| Crystal | Space group | System | Functional | Remark | Result | experiment |
|---|---|---|---|---|---|---|
| trigonal Cd₂SSe | P3m1 | +1% uniaxial strain along [11-20] | DFT-PBEsol | - | average transverse strain -0.366 % | - |
| HfSeTe | - | freestanding sheet | DFT-PBE | - | conduction band minimum below the vacuum level 4.8 eV | - |
| tetragonal O₃PbTi | I4/mcm | - | DFT-PBE | - | cell volume per atom 12 A^3/atom | O3PbTi (P4mm): volume = 12.67 Å³/atom (158 K, diffraction) |
| orthorhombic PtSi₄Zr | Amm2 | - | DFT-PBEsol | - | DOS near EF (about ±0.2 eV) 0.469 states/eV per atom | - |
| cubic Mn₂Te₄Zn | Fd3̄m | +1.6% biaxial strain in the (110) plane | DFT-PBE | - | cell volume per atom 28 A^3/atom | - |
| rhombohedral CSn | R3m | -0.75% biaxial strain in the (0001) plane | DFT-r2SCAN | - | computed energy band gap 0.9 eV | - |
| PbTiO2Te | P4mm | - | WC | - | directional harmonic mean hole mass ⟨1/mh*⟩⁻¹ 0.483 m_0 | - |
| Hf2GeSiO8 | I-4 | - | MS2 | - | effective mass of electrons 1.30 m_0 | - |
| tetragonal AuBiBr₆Cs₂ | P4/mmm | at 1 GPa | DFT-r2SCAN | doubtful | DOS near EF (about ±0.2 eV) 0.137 states/eV per atom | - |
| alpha-O₃W | P4/ncc | - | DFT-PBEsol | - | computed energy band gap 1.0 eV | O3W (monoclinic, P21/c): band gap = 2.8 eV |
| Al2B3N4P | Imm2 | +3.38% shear strain between [001] and [100] | revTPSS | - | effective mass of electrons 0.50 m_0 | - |
| chalcopyrite AgAlS₂ | I4̄2d | - | PET-OMAD-S (machine-learned potential) | - | elastic constant C44 20.47 GPa; Poisson's ratio (Voigt–Reuss–Hill average) 0.380; aggregate compressional wave velocity VP 4.907 km s⁻¹; transverse elastic wave velocity in the polycrystal 2.158 km s⁻¹; Debye temperature from elastic constants 264.1 K | - |